Task: estimate the r2SCAN+D3(BJ) result for trigonal ReWZr2S8 (P3m1).
Answer: density 5.576 g/cm³, mean distance to the nearest neighbour 2.481 Å, lattice constant a 3.377 Å, lattice constant c 24.40 Å and mean distance from the Re site to its 6 nearest neighbours 2.409 Å

Task: estimate the HSE06+D3 result for AlBrI2 (P-1) (at 8 GPa).
Answer: density 5.540 g/cm³, mean distance to the nearest neighbour 2.418 Å, shortest distance from Br to its first shell of neighbours 2.340 Å, longest distance from Br to its first shell of neighbours 2.340 Å and change in volume -37.04 %

Task: estimate the r2SCAN result for monoclinic HfTi5Sn2O (Cm).
Answer: density 7.452 g/cm³, mean distance to the nearest neighbour 2.304 Å, lattice constant a 10.52 Å, lattice constant b 5.901 Å, lattice constant c 4.818 Å and β of the conventional cell 90.09 °

Q: What does PBEsol give for hexagonal VIrSi (P-62m)?
A: The density is 11.01 g/cm³, the mean distance to the nearest neighbour is 2.427 Å, the lattice constant a is 6.181 Å, the lattice constant c is 3.711 Å and the mean distance from the V site to its 15 nearest neighbours is 2.873 Å.

Task: estimate the PBEsol result for Ag4NiIn3 (P2/m).
Answer: density 9.674 g/cm³, mean distance to the nearest neighbour 2.752 Å, lattice constant a 4.510 Å, lattice constant b 3.532 Å, lattice constant c 9.046 Å and β of the conventional cell 96.15 °

Task: estimate the r2SCAN+rVV10 result for monoclinic Zr3PtS4Te4 (P2/m).
Answer: density 5.722 g/cm³, mean distance to the nearest neighbour 2.644 Å, lattice constant a 6.648 Å, lattice constant b 3.773 Å, lattice constant c 12.82 Å and β of the conventional cell 92.24 °

Q: What does HSE06 give for cubic Ba2AlBiO6 (Fm-3m)?
A: The density is 7.580 g/cm³, the mean distance to the nearest neighbour is 2.151 Å, the lattice constant a is 8.100 Å and the mean distance from the Ba site to its 8 nearest neighbours is 2.865 Å.

Q: What does PBEsol give for monoclinic Pt6Mn5Ru (C2/m) (remark: not the ground state)?
A: The density is 15.16 g/cm³, the mean distance to the nearest neighbour is 2.645 Å, the lattice constant a is 9.256 Å, the lattice constant b is 5.489 Å, the lattice constant c is 8.052 Å and the β of the conventional cell is 124.1 °.

Task: estimate the r2SCAN result for orthorhombic BaPd2In5 (Immm).
Answer: density 7.819 g/cm³, mean distance to the nearest neighbour 2.792 Å, lattice constant a 4.483 Å, lattice constant b 7.979 Å, lattice constant c 10.98 Å and mean distance from the In site to its first shell of neighbours 3.057 Å

Q: What does r2SCAN give for CoZn2Ge (P63/mmc)?
A: The density is 7.961 g/cm³, the mean distance to the nearest neighbour is 2.429 Å, the lattice constant a is 3.975 Å, the lattice constant c is 7.999 Å and the mean distance from the Co site to its 11 nearest neighbours is 2.568 Å.

Task: estimate the HSE06 result for rhombohedral Cd2Ga2O5 (R3m).
Answer: density 6.485 g/cm³, mean distance to the nearest neighbour 2.038 Å, lattice constant a 3.291 Å, lattice constant c 36.39 Å and mean distance from the Ga site to its first shell of neighbours 2.028 Å

Task: estimate the r2SCAN result for orthorhombic Nb4Zn (Fmmm).
Answer: density 8.393 g/cm³, mean distance to the nearest neighbour 2.769 Å, lattice constant a 3.398 Å, lattice constant b 4.372 Å, lattice constant c 23.28 Å and mean distance from the Zn site to its 14 nearest neighbours 2.967 Å

Q: What does r2SCAN give for tetragonal ZrVNi2Si4 (P4mm)?
A: The density is 5.617 g/cm³, the mean distance to the nearest neighbour is 2.432 Å, the lattice constant a is 3.560 Å, the lattice constant c is 8.676 Å and the mean distance from the V site to its 12 nearest neighbours is 2.651 Å.

Task: estimate the r2SCAN result for orthorhombic SrNiGa2 (Cmcm).
Answer: density 5.829 g/cm³, mean distance to the nearest neighbour 2.625 Å, lattice constant a 4.391 Å, lattice constant b 17.03 Å, lattice constant c 4.356 Å and mean distance from the Ga site to its first shell of neighbours 2.499 Å

Task: estimate the PBEsol result for trigonal Hf3MnCo2 (P-3m1).
Answer: density 12.91 g/cm³, mean distance to the nearest neighbour 2.687 Å, lattice constant a 4.413 Å, lattice constant c 10.80 Å and mean distance from the Mn site to its 8 nearest neighbours 2.697 Å

Task: estimate the r2SCAN result for tetragonal AgPd2Zn (P4/mmm) (started as P4/mmm).
Answer: density 10.70 g/cm³, mean distance to the nearest neighbour 2.649 Å, lattice constant a 2.949 Å, lattice constant c 6.891 Å and shortest distance from Pd to another atom 2.589 Å

Task: estimate the r2SCAN result for tetragonal Sc2Ag2Cu2CdIn (P-4m2).
Answer: density 7.784 g/cm³, mean distance to the nearest neighbour 2.833 Å and mean distance from the Cd site to its 8 nearest neighbours 2.831 Å

Task: estimate the PBEsol result for SrYAuS3 (C2/m).
Answer: density 5.829 g/cm³, mean distance to the nearest neighbour 2.649 Å, lattice constant a 17.38 Å, lattice constant b 3.899 Å, lattice constant c 8.075 Å and β of the conventional cell 101.9 °

Q: What does r2SCAN give for triclinic Co2Ni3Pt5Cu6 (P1) (P1 order with 47% unlike pairs)?
A: The density is 13.54 g/cm³, the mean distance to the nearest neighbour is 2.522 Å, the lattice constant a is 4.553 Å, the lattice constant b is 5.326 Å and the lattice constant c is 9.204 Å.

Q: What does HSE06+D3 give for cubic krypton (Fm-3m)?
A: The density is 2.504 g/cm³, the mean distance to the nearest neighbour is 4.284 Å, the lattice constant a is 6.058 Å and the mean distance from the Kr site to its 12 nearest neighbours is 4.284 Å.
As measured, it has a = 5.71 Å (fcc). As measured, Kr (fcc, Fm-3m) has a density of 3000 kg/m³.

Q: What does PBEsol give for monoclinic copper gallium oxide (Pm)?
A: The density is 5.949 g/cm³, the mean distance to the nearest neighbour is 1.886 Å, the lattice constant a is 5.401 Å, the lattice constant b is 6.671 Å, the lattice constant c is 5.406 Å and the β of the conventional cell is 108.7 °.
Experiment gives CuGaO2 (R-3m) a density of 6.034 g/cm³ (X-ray).

Q: What does r2SCAN give for tetragonal Ta2Ru4NiRh (P4/mmm)?
A: The density is 13.61 g/cm³, the mean distance to the nearest neighbour is 2.687 Å, the lattice constant a is 3.850 Å, the lattice constant c is 7.633 Å and the mean distance from the Rh site to its 12 nearest neighbours is 2.738 Å.

Task: estimate the r2SCAN+D3(BJ) result for monoclinic V2ReS3Se3 (Cm).
Answer: density 6.166 g/cm³, mean distance to the nearest neighbour 2.376 Å, lattice constant a 12.70 Å, lattice constant b 3.196 Å, lattice constant c 9.715 Å and β of the conventional cell 122.0 °

Task: estimate the r2SCAN result for D022 VPt3 (I4/mmm).
Answer: density 17.88 g/cm³, mean distance to the nearest neighbour 2.733 Å, lattice constant a 3.865 Å, lattice constant c 7.911 Å and mean distance from the Pt site to its 12 nearest neighbours 2.754 Å
Measurements on it find a = 3.839 Å (X-ray powder diffraction).